First-principles data

Calculations on orthorhombic Cs2PbSnI6 (space group Pmc21) with PW91 yield a calculated E_g (direct) of 2.189 eV. Experimentally, Cs2PbSnI6 (alloy, Pnma) has a band gap of 1.35 eV (film, optical absorption onset).
Calculations on rhombohedral ordered CdS0.5Se0.5 (space group R3m) with LAK yield a calculated E_g (direct) of 1.521 eV.
With DFT (PBE), we obtain for MgZnO2 (space group P3m1) (+1.6% uniaxial strain along [0001], other dimensions held) a calculated E_g (direct) of 1.664 eV. In the lab, MgZnO2 (alloy, P63mc) shows a band gap of 4.5 eV (film).
With DFT (PBEsol), we obtain for m-ZrO2 ((001)-plane biaxial strain: -3%) a calculated E_g (direct) of 3.954 eV. When unstrained ZrO2 (monoclinic, P21/c) is measured, the smallest direct gap is 5.3 eV (electron energy loss spectroscopy).